Calculated properties

| formula | symmetry | system | theory | remark | result | expt. |
|---|---|---|---|---|---|---|
| trigonal BaZn2As2 | P-3m1, trigonal | - | PBEsol | - | E_form -0.65 eV/atom | - |
| tetragonal Ba2SrRuS6 | I4/m, tetragonal | - | PBEsol | - | net magnetization 0.04 Bohr magnetons per atom | - |
| rhombohedral EuPtAl2 | R-3m, rhombohedral | - | PBEsol | - | density of electronic states g(E) within roughly 0.2 eV on either side of the Fermi level 1.073 states/eV per atom; Fermi velocity averaged over the Fermi surface 2.735 10⁵ m/s; near-E_F spin polarization 44.83 %; Hill-averaged shear modulus G_H 43.47 GPa; Hill-averaged Young's modulus 108.0 GPa; maximum site-projected spin moment 6.844 μ_B | - |
| monoclinic Ba3Zn2Pb2Si2 | Cm, monoclinic | - | PBEsol | - | density of electronic states g(E) within roughly 0.2 eV on either side of the Fermi level 0.300 states/eV per atom; Hill-averaged shear modulus G_H 28.65 GPa; Hill-averaged Young's modulus 70.09 GPa; Poisson's ratio from the Hill-averaged bulk and shear moduli 0.223; longitudinal sound velocity v_l (polycrystalline) 3.552 km/s; isotropic aggregate V_S 2.120 km/s | - |
| Ru3Co2 | I4/mmm | +1.2% uniaxial strain along [001] | PBEsol | - | strain energy per atom 1.390 meV per atom; uniaxial stress (tension positive) 3.356 GPa | - |
| hexagonal Zr6CuGa2 | P-62m, hexagonal | - | PBEsol | - | density of electronic states g(E) within roughly 0.2 eV on either side of the Fermi level 1.119 states/eV per atom | - |
| hexagonal Pd2Si | - | +1.5% uniaxial strain along [11-20], other dimensions held | r²SCAN | - | density of electronic states g(E) within roughly 0.2 eV on either side of the Fermi level 0.203 states/eV per atom; strain energy per atom 2.342 meV per atom; uniaxial stress (tension positive) 3.444 GPa | - |
| β-Mg2V2O7 | - | -0.5% uniaxial strain along [010] | r2SCAN+rVV10 | - | mean atomic volume 11.9 Å^3/atom | unstrained Mg2V2O7 (P-1): volume = 12.13 Å³/atom (diffraction) |
| A15 V3Pt | Pm-3n | -2% uniaxial strain along [111] | MS1 | - | density of electronic states g(E) within roughly 0.2 eV on either side of the Fermi level 1.285 states/eV per atom | - |
| monoclinic Cd2HgZnS4 | Pm, monoclinic | Pm order with 46% unlike pairs | r²SCAN | - | mean atomic volume 24.0 Å^3/atom | - |
| trigonal Ag2CdSTe | P3m1, trigonal | - | PET-OMat-S (machine-learned potential) | - | E_form -0.16 eV/atom | - |
| orthorhombic CoPdNi | Imm2, orthorhombic | - | OFR2 | - | density of electronic states g(E) within roughly 0.2 eV on either side of the Fermi level 0.853 states/eV per atom; Fermi velocity averaged over the Fermi surface 3.343 10⁵ m/s; near-E_F spin polarization -66.92 %; maximum site-projected spin moment 1.904 μ_B | - |
| GaAl4As5 | I-4m2 | - | HSE06 | - | calculated energy band gap 2.07 eV | - |
| triclinic C12H8N2Te4 | P-1, triclinic | +2% biaxial strain in the (001) plane | HSE06+D3(BJ) | - | mean atomic volume 12.8 Å^3/atom | - |
| Y7Ir2Te2 | Imm2 | +1% biaxial strain in the (010) plane | r²SCAN | - | mean atomic volume 27.3 Å^3/atom | - |
| monoclinic SnPbGe3Si | Cm, monoclinic | Cm order with 71% unlike pairs | rSCAN | - | density of electronic states g(E) within roughly 0.4 eV on either side of the Fermi level 0.062 states/eV per atom | - |
| trigonal Ge2Sb2Te5 | - | +1.5% shear strain between [1-100] and [0001] | rev-vdW-DF2 | doubtful: the k-mesh, or the interpolation on it, may be too coarse | density of electronic states g(E) within roughly 0.2 eV on either side of the Fermi level 0.111 states/eV per atom | - |
| cubic Sc3Ga | Pm-3m, cubic | - | PBEsol | - | mean atomic volume 20.2 Å^3/atom | - |
| tetragonal UCuAs2 | P4/nmm, tetragonal | - | optB88-vdW | - | density of electronic states g(E) within roughly 0.2 eV on either side of the Fermi level 1.498 states/eV per atom; near-E_F spin polarization 79.10 %; maximum site-projected spin moment 2.001 μ_B | - |
| NbPt | P2/m | +2.25% shear strain between [001] and [010] | PBEsol | - | calculated energy band gap 0.00 eV | unstrained NbPt (phase not stated): band gap = 0 eV (a metal, no gap) |
| tetragonal CaAgAsS4 | I-4, tetragonal | - | HSE06 | - | calculated energy band gap 3.02 eV | - |
| tetragonal PaAsSe | P4/nmm, tetragonal | - | MACE-MPA-0 (machine-learned potential) | - | E_form -1.17 eV/atom | - |
| rhombohedral KGdTe2 | R-3m, rhombohedral | +1.5% uniaxial strain along [1-100] | ωB97X | - | calculated energy band gap 5.90 eV | - |
| Ta3WFe2 | P4/mmm | - | PBEsol+DMFT | - | maximum long-time d-shell magnetic moment in the paramagnetic phase 0.627 μ_B; largest instantaneous d-electron local moment 1.807 μ_B; effective mass enhancement 1.661 | - |
| trigonal MoZrSnSe6 | P312, trigonal | - | rev-vdW-DF2 | - | stiffness matrix element C44 17.53 GPa; Poisson's ratio from the Hill-averaged bulk and shear moduli 0.274 | - |
| Rb3K2LiBi2 | R-3m | - | PBEsol | - | mean atomic volume 40.7 Å^3/atom | - |
| tetragonal V2PdAu | P4/mmm, tetragonal | on the lattice of V2PdCu | r²SCAN | - | calculated energy band gap 0.00 eV | - |
| trigonal Al2B2P3Sb | P3m1, trigonal | - | r²SCAN | - | mass density 3.431 g/cm3; average nearest-neighbor distance 2.159 Å; a 3.273 Å; cell length c 15.14 Å; average nearest-neighbor distance at the 4-coordinate Sb site 3.115 Å | - |
| hexagonal Sc3NiCu2Al3 | P-62m, hexagonal | - | MS-B86bl | - | E_form -0.55 eV/atom | - |
| trigonal InSbTe3 | P3m1, trigonal | - | RPA@r2SCAN | - | E_form -0.22 eV/atom | - |
| trigonal MgP2O6 | P-31m, trigonal | on the lattice of MgAs2O6 | r²SCAN | - | stiffness matrix element C33 157.2 GPa; stiffness matrix element C44 48.24 GPa; Poisson's ratio from the Hill-averaged bulk and shear moduli 0.164; longitudinal sound velocity v_l (polycrystalline) 7.724 km/s; isotropic aggregate V_S 4.896 km/s; θ_D^el 745.7 K | - |
| triclinic Al3InP4S12Se4 | P1, triclinic | on the lattice of Al3GaP4S12Se4 | r²SCAN | - | calculated E_g (direct) 2.484 eV | - |